DFT results

Mg₃SeS₂ (C2/c) was studied in DFT-HSE06, where its calculated min. direct gap equals 3.42 eV.

Na2PtSe2 (Cmc21) was studied in DFT-HSE06, where its calculated min. direct gap equals 2.42 eV.

CdIn₂GeN₄ (I-42m) was studied in DFT-HSE06, where its calculated min. direct gap equals 1.15 eV and its calculated fundamental gap including spin–orbit effects equals 1.16 eV.

Within DFT-HSE06, KDyS₂ (R-3m) (remark: 4f levels left out) is found to have a calculated min. direct gap of 4.01 eV and a calculated fundamental gap including spin–orbit effects of 3.19 eV.

Within DFT-HSE06, hexagonal ZnSe is found to have a calculated min. direct gap of 2.38 eV, a calculated fundamental gap including spin–orbit effects of 2.24 eV, a ρ of 5.17 g/cm³ and a formation energy ΔEcp relative to the most competing phases of -536 meV atom⁻¹. Experiment gives ZnSe (P63mc) a band gap of 2.87 eV (single crystal, 15 K, optical transmission), a band gap of 2.8 eV (wurtzite) and a density of 5.28 g/cm³ (wurtzite).

Cu₂MgSiS₄ (Pmn2₁) was studied in DFT-HSE06, where its calculated min. direct gap equals 3.06 eV, its ρ equals 3.37 g/cm³ and its formation energy ΔEcp relative to the most competing phases equals -26 meV atom⁻¹. Experiment gives it a band gap of 3.2 eV (orthorhombic) and a density of 3.392 g/cm³ (orthorhombic, from X-ray cell).

Within DFT-HSE06, CuZn₃InS₅ (C222₁) is found to have a calculated min. direct gap of 2.19 eV.

Within DFT-HSE06, CdV2O6 (C2/m) is found to have a calculated min. direct gap of 4.29 eV, a ρ of 3.97 g/cm³ and a formation energy ΔEcp relative to the most competing phases of -16 meV atom⁻¹. Experimentally, it has a density of 4280 kg/m³.

Zn₂Ge₃O₈ (P4₃32) was studied in r²SCAN0, where its calculated min. direct gap equals 6.05 eV, its ρ equals 5.83 g/cm³ and its formation energy ΔEcp relative to the most competing phases equals 9 meV atom⁻¹. Measurements on it find a density of 5.72 g/cm³ (ordered spinel, X-ray density).

Within DFT-HSE06, GdTa₇O₁₉ (P-6c2) is found to have a calculated min. direct gap of 4.80 eV and a calculated fundamental gap including spin–orbit effects of 4.65 eV.

TiSnO₄ (Cmm2) was studied in DFT-HSE06, where its calculated min. direct gap equals 3.61 eV.

Within DFT-r2SCAN, stannite-type Cu₂HgSiTe₄ is found to have a calculated min. direct gap of 0.31 eV.

Within DFT-HSE06, Ag₂CdSnTe₃S (P1) is found to have a calculated min. direct gap of 0.90 eV.

CdSc₂O₄ (Fd-3m) was studied in DFT-HSE06, where its calculated min. direct gap equals 4.50 eV and its calculated fundamental gap including spin–orbit effects equals 4.49 eV.

Within DFT-HSE06, SrGe(PO₄)₂ (C2/m) is found to have a calculated min. direct gap of 6.64 eV.

NaSCN (Pnma) was studied in DFT-HSE06, where its calculated min. direct gap equals 5.44 eV.